DFT results

Ba₄SnC₃ (C2/m, monoclinic)
functional: r2SCAN
formation energy per atom: -0.32 eV per atom

Cr3Mn3In2 (P4/mmm)
functional: r2SCAN
formation energy per atom: 0.05 eV per atom

Rh₂OS₂ (Ibca, orthorhombic)
functional: r²SCAN+rVV10
formation energy per atom: -0.52 eV per atom

W₄B₆O₁₅ (R3, rhombohedral)
functional: r²SCAN+U
formation energy per atom: -2.21 eV per atom

Pt₃P₇ (Pc, monoclinic)
functional: r²SCAN+rVV10
formation energy per atom: -0.70 eV per atom

TiCr₂ (Fd-3m, cubic)
functional: r2SCAN
formation energy per atom: 0.08 eV per atom

RuSi₂As₄ (Pbca, orthorhombic), non-spin-polarized
functional: r²SCAN+rVV10
formation energy per atom: -0.20 eV per atom

Sr3YFeN4 (P-6c2)
functional: r2SCAN
formation energy per atom: -0.72 eV per atom

V₂SiSe₅ (P-1, triclinic)
functional: r²SCAN+rVV10
formation energy per atom: -0.78 eV per atom

Ag3Sn5Bi2 (P-3m1)
functional: r²SCAN+rVV10
formation energy per atom: 0.03 eV per atom

Sr27Se20S6 (Immm)
functional: r²SCANh
formation energy per atom: -2.38 eV per atom

SrWBS₅ (P1, triclinic)
functional: r2SCAN
formation energy per atom: -1.06 eV per atom

La₂Fe₃Ga₉ (Cmcm, orthorhombic)
functional: r2SCAN
formation energy per atom: -0.32 eV per atom

Y₄B (Pmmn, orthorhombic)
functional: r2SCAN
formation energy per atom: -0.16 eV per atom

LaSmSiO5 (P21/c)
functional: r²SCAN+rVV10
formation energy per atom: -3.66 eV per atom

RuSi2 (P4/mmm)
functional: r2SCAN
formation energy per atom: -0.41 eV per atom
observed: RuSi2 (phase not stated): formation enthalpy = -16 kcal/mol, or -0.231 eV/atom (298 K)

GeSe (P2₁3, cubic)
functional: r2SCAN
formation energy per atom: -0.17 eV per atom
observed: GeSe (Pnma): formation enthalpy = -50.3 kJ/mol (298.15 K)

Ag₃B₂ (P-3, trigonal)
functional: r2SCAN
formation energy per atom: 0.14 eV per atom

GeSb₄Te₄ (P-3m1, trigonal)
functional: r²SCAN+D4
formation energy per atom: -0.07 eV per atom

B₂O₃ (Cc, monoclinic)
functional: r2SCAN
formation energy per atom: -2.43 eV per atom
observed: B2O3 (hexagonal, P3121): formation enthalpy = -1273.5 kJ/mol, or -2.6398 eV/atom (298 K)

Rh₄O₃ (I4₁/amd, tetragonal)
functional: r2SCAN
formation energy per atom: -0.39 eV per atom

MoFe₄Ir₇ (R3m, rhombohedral)
functional: r2SCAN
formation energy per atom: -0.09 eV per atom

Mg2TaO4 (C2221)
functional: r2SCAN
formation energy per atom: -2.90 eV per atom

AlWO₂Cl₄ (C2/m, monoclinic)
functional: r²SCAN+U+rVV10
formation energy per atom: -1.78 eV per atom

Sr₄Mn₂NCl₉ (P-42₁m, tetragonal)
functional: r²SCAN+U+rVV10
formation energy per atom: -2.31 eV per atom

Bi₂ZrO₅ (C2, monoclinic)
functional: r²SCAN+rVV10
formation energy per atom: -2.23 eV per atom

Rh₅AuC₄ (P3, trigonal)
functional: r2SCAN
formation energy per atom: 0.08 eV per atom

NaFe4As12 (Im-3)
functional: r2SCAN
formation energy per atom: -0.15 eV per atom

La₃LuO₆ (R3, rhombohedral)
functional: r2SCAN
formation energy per atom: -3.67 eV per atom

ZrCo₂ (P6₃/mmc, hexagonal)
functional: r2SCAN
formation energy per atom: -0.20 eV per atom
observed: ZrCo2 (Fd-3m): formation enthalpy = -107 kJ/mol, or -0.371 eV/atom (298 K, direct synthesis calorimetry)

EuPtTiTe5 (Pm)
functional: r2SCAN
formation energy per atom: -0.83 eV per atom

Nb5MoSb2 (P-4m2)
functional: r2SCAN
formation energy per atom: -0.32 eV per atom